Calculated properties

1. monoclinic VO2F·H2O (space group Pc, no. 7): r²SCAN+rVV10 cell volume per atom 9.4 Å³/atom
2. trigonal Zr2Sc2LuCsN6 (space group P-3m1, no. 164): r2SCAN cell volume per atom 13.8 Å³/atom
3. orthorhombic InNaGeSe4 (space group Pnma, no. 62): r²SCAN+rVV10 cell volume per atom 27.0 Å³/atom
4. trigonal HfNbN2 (hafnium niobium nitride) (space group P-3m1, no. 164): PBEsol cell volume per atom 11.2 Å³/atom
5. LiMgPdSn-type CoFeMnSi: r2SCAN cell volume per atom 10.8 Å³/atom
6. rhombohedral Al31CuAs31I (space group R3m, no. 160): r²SCANh cell volume per atom 22.9 Å³/atom
7. tetragonal Ta-Nb-Pb-Bi compound Ta19Nb4PbBi (space group P4mm, no. 99), no spin: r2SCAN cell volume per atom 19.1 Å³/atom
8. tetragonal BaTiSb2 (barium titanium antimonide) (space group I-42d, no. 122): HSE06+D3 cell volume per atom 32.6 Å³/atom
9. Cd4Nb2O9 (space group P-3c1): r2SCAN cell volume per atom 13.0 Å³/atom
10. rhombohedral GeTe (space group R-3m, no. 166): r2SCAN cell volume per atom 30.0 Å³/atom [measured: GeTe (Fm-3m): volume = 27.16 Å³/atom (diffraction)]
11. hexagonal CsNb3O6 (cesium niobium oxide) (space group P-62m, no. 189): r²SCAN+rVV10 cell volume per atom 17.0 Å³/atom
12. rhombohedral Rh12Pt2As7 (rhodium platinum arsenide) (space group R-3, no. 148): r2SCAN cell volume per atom 15.5 Å³/atom
13. orthorhombic Al7Ta16NbO48 (aluminum tantalum niobium oxide) (space group Fmmm, no. 69): r2SCAN cell volume per atom 10.9 Å³/atom
14. trigonal Cr4Mo2O9 (chromium molybdenum oxide) (space group P-3c1, no. 165): r²SCAN+U cell volume per atom 10.4 Å³/atom
15. monoclinic CaLaZnPO4F4 (space group C2, no. 5): r2SCAN cell volume per atom 12.7 Å³/atom
16. Na3Ca3NbO7 (space group R3): HSE06 cell volume per atom 12.8 Å³/atom
17. TlFe(CO3)(TeO3) (space group P1): r²SCAN+U+rVV10 cell volume per atom 15.3 Å³/atom
18. rhombohedral Hf9C8O2 (space group R-3m, no. 166): PBEsol cell volume per atom 12.1 Å³/atom
19. tetragonal CaDyCo2Si2 (calcium dysprosium cobalt silicide) (space group P4/nmm, no. 129): r2SCAN cell volume per atom 17.8 Å³/atom
20. SrCa2SiO5 (space group P-4c2): r2SCAN cell volume per atom 14.0 Å³/atom
21. rhombohedral Li-Pd-In compound Li2Pd2In (space group R-3m, no. 166): r²SCAN+rVV10 cell volume per atom 15.4 Å³/atom
22. In12Ga11Ge2P23 (space group Amm2), no spin: r²SCANh cell volume per atom 22.9 Å³/atom
23. monoclinic CO2TeF6 (space group P2/m, no. 10): r²SCAN+rVV10 cell volume per atom 13.8 Å³/atom
24. monoclinic Zr3TaC4 (zirconium tantalum carbide) (space group C2/m, no. 12): r2SCAN cell volume per atom 12.5 Å³/atom